Calculated properties

r2SCAN predicts that CaTa4O11 (P6322) (remark: without LO-TO splitting) has a highest zone-center phonon of 904 cm⁻¹.

r2SCAN gives YAl3C3 (#194) (remark: without LO-TO splitting) a highest zone-center phonon of 854 cm⁻¹.

r2SCAN gives Sr5Ca3Si4 (#6) (remark: without LO-TO splitting) a highest zone-center phonon of 247 cm⁻¹.

r2SCAN+rVV10 gives SrYCuTe3 (#63) (remark: without LO-TO splitting) a highest zone-center phonon of 181 cm⁻¹.

r2SCAN+rVV10 predicts that (HNO3)(XeF2) (#62) (remark: without LO-TO splitting) has a highest zone-center phonon of 3312 cm⁻¹.

When KMnO4 (Pnma) is measured, the highest zone-centre phonon is 918 cm⁻¹ (Raman). r2SCAN gives KMnO4 (Pnma) (remark: has imaginary modes; without LO-TO splitting) a highest zone-center phonon of 1028 cm⁻¹.

r2SCAN predicts that Sr2EuCu2GaO7 (Ima2) (remark: without LO-TO splitting) has a highest zone-center phonon of 679 cm⁻¹.

r2SCAN+U gives sidorenkite (Na3Mn(CO3)(PO4)) (remark: without LO-TO splitting) a highest zone-center phonon of 1525 cm⁻¹.

r2SCAN predicts that CsGa(SeO3)2 (#12) (remark: without LO-TO splitting) has a highest zone-center phonon of 855 cm⁻¹.

r2SCAN+U gives Zn2FeRh3O8 (#166) (remark: without LO-TO splitting) a highest zone-center phonon of 630 cm⁻¹.

r2SCAN+rVV10 predicts that YAlC (#63) (remark: without LO-TO splitting) has a highest zone-center phonon of 607 cm⁻¹.

r2SCAN+rVV10 predicts that Nb2PdSe2S4 (#12) (remark: without LO-TO splitting) has a highest zone-center phonon of 379 cm⁻¹.

r2SCAN predicts that KVO3 (#57) (remark: without LO-TO splitting) has a highest zone-center phonon of 1001 cm⁻¹.

r2SCAN+U predicts that BaMnSi3O9 (#188) (remark: without LO-TO splitting) has a highest zone-center phonon of 1129 cm⁻¹.

r2SCAN gives In5GaF8 (#82) (remark: has imaginary modes; without LO-TO splitting) a highest zone-center phonon of 612 cm⁻¹.

r2SCAN gives Cu2SnS3 (#36) (remark: without LO-TO splitting) a highest zone-center phonon of 358 cm⁻¹.

r2SCAN predicts that HfPdGa (#190) (remark: without LO-TO splitting) has a highest zone-center phonon of 235 cm⁻¹.

r2SCAN predicts that BaB2C2 (#140) (remark: without LO-TO splitting) has a highest zone-center phonon of 1222 cm⁻¹.

r2SCAN+rVV10 gives Ag2GeSe2S (Cmc21) (remark: without LO-TO splitting) a highest zone-center phonon of 340 cm⁻¹.

r2SCAN predicts that cubic perovskite RbCaF3 (remark: without LO-TO splitting) has a highest zone-center phonon of 417 cm⁻¹.

r2SCAN gives BiRuO4 (Pc) (remark: without LO-TO splitting) a highest zone-center phonon of 708 cm⁻¹.

r2SCAN gives Ni6Si2B (#189) (remark: has imaginary modes; without LO-TO splitting) a highest zone-center phonon of 582 cm⁻¹.

r2SCAN predicts that TmAsS (Pnma) (remark: without LO-TO splitting) has a highest zone-center phonon of 275 cm⁻¹.

r2SCAN gives BaGdO2 (R-3m) (remark: without LO-TO splitting) a highest zone-center phonon of 387 cm⁻¹.

Measurements on Tm2Mn2O7 (Fd-3m) find a highest zone-centre phonon of 597 cm⁻¹ (powder, Raman). r2SCAN+U gives pyrochlore Tm2Mn2O7 (remark: without LO-TO splitting) a highest zone-center phonon of 727 cm⁻¹.

r2SCAN gives Zn2SiO4 (#148) (remark: without LO-TO splitting) a highest zone-center phonon of 976 cm⁻¹.

r2SCAN+U predicts that FeGa2(PO4)3 (#5) (remark: without LO-TO splitting) has a highest zone-center phonon of 1182 cm⁻¹.

r2SCAN gives Zn7P10 (#43) (remark: without LO-TO splitting) a highest zone-center phonon of 496 cm⁻¹.

r2SCAN gives Ca3MoN4 (#31) (remark: without LO-TO splitting) a highest zone-center phonon of 852 cm⁻¹.

r2SCAN+U predicts that BaSm2CoO5 (#71) (remark: has imaginary modes; without LO-TO splitting) has a highest zone-center phonon of 741 cm⁻¹.

r2SCAN predicts that Cs3PuO4(OH)2·3H2O (#15) (remark: without LO-TO splitting) has a highest zone-center phonon of 3715 cm⁻¹.

r2SCAN+U gives V2MoSiO6 (#1) (remark: without LO-TO splitting) a highest zone-center phonon of 747 cm⁻¹.